Simulation summary

We ran optPBE-vdW on BaPdRhGe₂ (space group F222, No. 22) (at 1 GPa) and found that its density of states N(E) averaged over approximately E_F ± 0.4 eV is 0.572 states/eV per atom.
When C₂₄H₁₂Cl₄N₄O₂S₈ (space group P1̄, No. 2) (at 3 GPa) is calculated with r2SCAN, the density of states N(E) averaged over approximately E_F ± 0.4 eV is 0.069 states/eV per atom.
We ran r2SCAN on Ir₂Si (space group Fm3̄m, No. 225) and found that its average nearest-neighbor distance is 2.433 Å, its length of lattice vector a is 5.620 Å and its average distance from the Ir site to its 10 nearest neighbors is 2.659 Å.
When C₄HN₅ (space group P2₁/c, No. 14) (+1.6% biaxial strain in the (010) plane) is calculated with PET-MAD-S 1.6+D3(BJ) (machine-learned potential), the volume per atom is 12.8 Å3/atom. Measurements on unstrained C4HN5 (P21/c) find a volume of 12.52 Å³/atom (110 K, diffraction).
We ran evGW0@PBEsol on Cs2TaOBr5 (space group I4mm) (on the lattice of Cs2TaOCl5) and found that its computed minimum vertical band gap is 4.433 eV.
We ran LDA on CrGaBr2F (space group P4/mmm) (no spin) (remark: doubtful: it includes the strain energy of another functional's geometry) and found that its energy difference ΔE relative to the ferromagnetically initialised solution is 1361 meV per Cr atom.
When FeRhAu (space group P4/nmm, No. 129) is calculated with LDA (remark: doubtful: it includes the strain energy of another functional's geometry), the enthalpy of formation is 0.10 eV atom⁻¹.
When Zr₂CoNiSi₂ (space group C2/m, No. 12) (-0.75% uniaxial strain along [100]) is calculated with HSE06, the computed energy gap is 0.00 eV.
We ran SCAN+rVV10 on Mg₂ScNbO₆ (space group Fm3̄m, No. 225) (remark: doubtful) and found that its directionally averaged hole effective mass (harmonic mean) is 1.530 m0.
When ZrPtGe4 (space group P2/m) is calculated with PET-OMat-S (machine-learned potential), the enthalpy of formation is -0.13 eV atom⁻¹.
When FeAg₂ (space group Pnma, No. 62) (on the lattice of FePd2) is calculated with PBEsol+DMFT, the long-time d-shell moment in the paramagnet (maximum over sites) is 2.458 Bohr magnetons and the highest instantaneous on-site magnetic moment of the d electrons is 2.667 Bohr magnetons.
When HfNbGaC (space group P6̄m2, No. 187) is calculated with PBEsol, the c33 is 275.6 GPa, the c44 is 128.2 GPa, the Voigt-Reuss-Hill Poisson ratio ν_VRH is 0.242, the longitudinal wave velocity of the polycrystalline aggregate is 5.687 km s⁻¹, the shear sound speed (polycrystalline) is 3.320 km s⁻¹ and the Debye temperature (elastic) is 445.4 K.
When PbCdSe₂ (space group P6₃mc, No. 186) (-3% uniaxial strain along [11-20]) is calculated with r2SCAN, the length of lattice vector a is 4.269 Å, the unit-cell parameter c is 15.69 Å, the volumetric mass density is 6.560 g cm⁻³, the average nearest-neighbor distance is 2.714 Å, the d_min(Cd–first shell) is 2.661 Å and the maximum distance from Cd to its first-shell neighbors is 2.673 Å.
We ran optB86b-vdW on TaAg₆Sb (space group P4/mmm, No. 123) (remark: doubtful: it includes the strain energy of another functional's geometry) and found that its enthalpy of formation is 0.28 eV atom⁻¹.
We ran r2SCAN on CdIn₂SiO₆ (space group R3, No. 146) (remark: doubtful) and found that its directionally averaged hole effective mass (harmonic mean) is 2.642 m0.
We ran mBJ on SrTaBiO₆ (space group P312, No. 149) and found that its directionally averaged hole effective mass (harmonic mean) is 5.700 m0.
We ran PET-OMAD-S+D3(BJ) (machine-learned potential) on S (space group C2/c) (remark: doubtful: it relaxed to a cell whose proportions differ from the given one's by over 8%) and found that its volume per atom is 21.8 Å3/atom. When S (Fddd) is measured, the volume is 26.15 Å³/atom (293 K, diffraction).
When HgZnSeTe (space group Pmm2, No. 25) (on the lattice of CdZnSeTe) is calculated with HSE06, the computed minimum vertical band gap is 0.727 eV.
We ran HSE06 on CdS (space group R3m, No. 160) (at 1.5 GPa) and found that its length of lattice vector a is 4.134 Å, its unit-cell parameter c is 30.28 Å, its volumetric mass density is 4.819 g cm⁻³, its average nearest-neighbor distance is 2.528 Å, its d_min(S–first shell) is 2.527 Å and its maximum distance from S to its first-shell neighbors is 2.532 Å. As measured, CdS (wurtzite, P63mc) at ambient pressure has a density of 4.84 g/cm³.
When orthorhombic SiS₂ (-1.5% biaxial strain in the (010) plane) is calculated with r2SCAN+D3(BJ), the computed energy gap is 3.10 eV.
When Mg₂ZrPbO₆ (space group R3, No. 146) (+3% biaxial strain in the (0001) plane, other dimensions held) is calculated with HSE06, the average nearest-neighbor distance is 2.096 Å, the d_min(Mg–first shell) is 2.108 Å and the maximum distance from Mg to its first-shell neighbors is 2.249 Å.
We ran r2SCAN on Pt₂AuAl (space group P4/mmm, No. 123) (remark: without LO-TO splitting) and found that its highest-frequency Γ mode without LO–TO splitting is 353 cm-1.
We ran r2SCAN on PbCd₂SeTe₂ (space group P3m1, No. 156) and found that its volume per atom is 36.4 Å3/atom.
We ran revTPSS on La₂HfScGa₄ (space group P4/mmm, No. 123) and found that its density of states N(E) averaged over approximately E_F ± 0.2 eV is 0.665 states/eV per atom.
We ran r2SCAN on Hf₂AuAl (space group I4/mmm, No. 139) and found that its volume per atom is 18.6 Å3/atom.
When BaZn₂Bi₂ (space group I4/mmm, No. 139) (+0.5% uniaxial strain along [110]) is calculated with revTPSS, the density of states N(E) averaged over approximately E_F ± 0.2 eV is 0.259 states/eV per atom.
We ran HSE06 on NaIrS2 (space group P-3m1) and found that its length of lattice vector a is 3.625 Å, its unit-cell parameter c is 6.293 Å, its volumetric mass density is 6.477 g cm⁻³ and its average nearest-neighbor distance is 2.516 Å.
We ran mBEEF on InSbO₄ (space group Cmcm, No. 63) and found that its volume per atom is 14.9 Å3/atom.
We ran HSEsol on Tl₂ZnF₄ (space group I4/mmm, No. 139) (-2% biaxial strain in the (001) plane) and found that its computed minimum vertical band gap is 4.666 eV and its median photon energy of the optical transitions is 8.634 eV.
When InOBr (space group Pmmn, No. 59) is calculated with DSH, the computed energy gap is 4.32 eV.
We ran PBEsol on Fe₃Pd₃Pt₂ (space group Pmmm, No. 47) and found that its volume per atom is 13.7 Å3/atom.
When RbTiBr3 (space group P63/mmc) (-0.8% biaxial strain in the (11-20) plane) is calculated with HSE06 (remark: doubtful: the k-mesh, or the interpolation on it, may be too coarse), the maximum atom-resolved spin moment is 0.761 Bohr magnetons.